Simulation summary

guanajuatite (bismuth selenide) / PBE+D3(BJ) / computed smallest direct gap: 0.955 eV; vs observed: Bi2Se3 (trigonal layered, R-3m): band gap 0.2 eV (optical measurement)
TaSi (space group P6₃/mmc), (0001) face, d_slab = 19.7 Å / PET-OMat-S (machine-learned potential) / surface energy: 1.36 J/m2
GeSb2Se4 (space group R-3m), (11-20) surface, 9.7 Å film / DFT-r2SCAN / work function: 4.97 eV
TaTiSi2 (space group Cmmm), (010) surface, 11.4 Å film / DFT-PBEsol / density of states within about 0.2 eV of the Fermi level: 0.617 states/eV per atom
stannite Cu2HgSnSe4 (space group I-42m), neutral Cu vacancy, 32-atom cell, from the pure elements / DFT-r2SCAN / defect formation energy: 0.50 eV
SrZrAs₂ (space group R3̄m), neutral point defect V_Sr, 28-atom simulation cell / DFT (LDA) / density of states within about 0.4 eV of the Fermi level: 0.282 states/eV per atom
LiMg6MnO8 (space group P4/mmm) / DFT-HSE06 / largest spin moment on one atom: 3.345 μB
C54-titanium disilicide, (001) face, d_slab = 10.6 Å / DFT-r2SCAN / density of states within about 0.2 eV of the Fermi level: 0.521 states/eV per atom
Cd₂ZnTe₃ (space group I4̄m2), point defect Cu_Zn, site fraction 1/5 / PBEsol+D3 (remark: doubtful) / net spin moment of the cell: 0.000 μB / largest spin moment on one atom: 0.000 μB
In₅N₂As₃ (space group R3m), (112̄0) face, d_slab = 5.9 Å / DFT-PBEsol / mean distance to the nearest neighbour: 2.321 Å / distance between the film's outermost nuclei: 4.907 Å / shortest distance between two atoms: 2.077 Å
VSnSe₄ (space group C2/m) / PBE+D3(BJ) / lattice constant a: 12.90 Å / lattice constant b: 3.563 Å / lattice constant c: 6.673 Å / density: 6.027 g/cm³ / mean distance to the nearest neighbour: 2.541 Å / β of the conventional cell: 119.3 °
SnZr₃O₄F₆ (space group Fm3̄m) / DFT-PBEsol / energy of formation: -3.39 eV/atom
WMoSTe₃ (space group P3m1), point defect Br_S, biaxially strained by +2.4% in the ordered crystal's own (0001) plane, 1 out of 4 / DFT-HSE06 / largest spin moment on one atom: 1.045 μB
beryllium chloride (space group P3̄m1), two-dimensional (2D) nanosheet, 2 layers thick / r²SCAN+D3(BJ) (remark: doubtful) / height between the outermost atoms: 8.246 Å / mean spacing of the layers: 5.736 Å
Ge₂SSe (space group Pmn2₁), neutral point defect Se_S (site 1 of 2), 32-atom simulation cell / DFT-PBEsol (remark: doubtful: the k-points may have missed a band edge, or a crossing of bands) / computed widest gap near the Fermi level: 0.934 eV / computed gap between filled and empty levels: 0.934 eV; vs observed: undoped Ge2SSe (alloy, Pnma): band gap 1.28 eV (optical absorption)
CsScBr3 (space group Pm-3m) / PET-MAD-S 1.6 (machine-learned potential) / volume: 32.1 Å³/atom
silicon carbide (space group R3̄m), (112̄0) face, d_slab = 10.8 Å / DFT-PBEsol / work function: 4.87 eV; vs observed: SiC (hexagonal (listed as wurtzite), P63mc): work function 4.4 eV
InGaN₂ (space group R3m) / DFT-PBEsol / volume: 13.4 Å³/atom
RuAl2 (space group I4/mmm), (110) surface, 8.9 Å film / DFT-PBE / mean distance to the nearest neighbour: 2.571 Å / distance between the film's outermost nuclei: 6.766 Å / shortest distance between two atoms: 2.532 Å
BeZn2S2Se (space group Imm2), (010) surface, 22.2 Å film / DFT-r2SCAN / surface energy: 0.58 J/m2
MgZn3O4 (space group P3m1), neutral Zn vacancy (site 2 of 3), 32-atom cell / DFT-PBEsol (remark: doubtful: the moment doesn't fit the electron count, so bands are partly filled on this k-mesh) / net spin moment of the cell: 1.751 μB / largest spin moment on one atom: 0.306 μB
Ru₄PdNi₃Si₄ (space group Pm), neutral point defect Pd_Si (next to 2 Ni, 2 Pd and 5 Ru), 24-atom supercell, elemental reference states / rev-vdW-DF2 (remark: doubtful: it includes the strain energy of another functional's geometry) / defect formation energy: 2.72 eV
Pb2ZrTiO6 (space group Imm2) / mBJ / hole mass (harmonic mean over directions): 0.658 m_e
Ti₃Ag (space group P6₃/mmc), neutral point defect Nᵢ, 24-atom simulation cell / DFT (LDA) / density of states within about 0.4 eV of the Fermi level: 1.429 states/eV per atom
SnGe₃Se₂S₂ (space group Pm) / PBE0@PBE / computed band gap: 1.84 eV
W₂MoS₆ (space group Cm), two-dimensional (2D) nanosheet, 2 layers thick / PBE+D3(BJ) / computed smallest direct gap: 1.623 eV
InGa2P3 (space group Cmc21), (110) surface, 3.9 Å film / HSE06@PBE / computed smallest direct gap: 3.090 eV
rh-indium oxide, (0001) face, d_slab = 4.9 Å / DFT-PBEsol (remark: doubtful: it includes the strain energy of another functional's geometry) / surface energy: 1.16 J/m2
SiGe5N8 (space group Pm), Al substituting for Ge (site 3 of 5), 1 in 10 / PET-OMat-S+D3(BJ) (machine-learned potential) / substitution energy: -1.45 eV
Cd2SeTe (space group P3m1) / HSE06@PBE / computed smallest direct gap: 0.862 eV
Ru₇Rh₃ (space group P6̄m2) / DFT-PBE / density of states within about 0.4 eV of the Fermi level: 1.002 states/eV per atom
TaAsCl (space group R3m), two-dimensional (2D) nanosheet, 2 layers thick / rev-vdW-DF2 / density of states within about 0.2 eV of the Fermi level: 0.523 states/eV per atom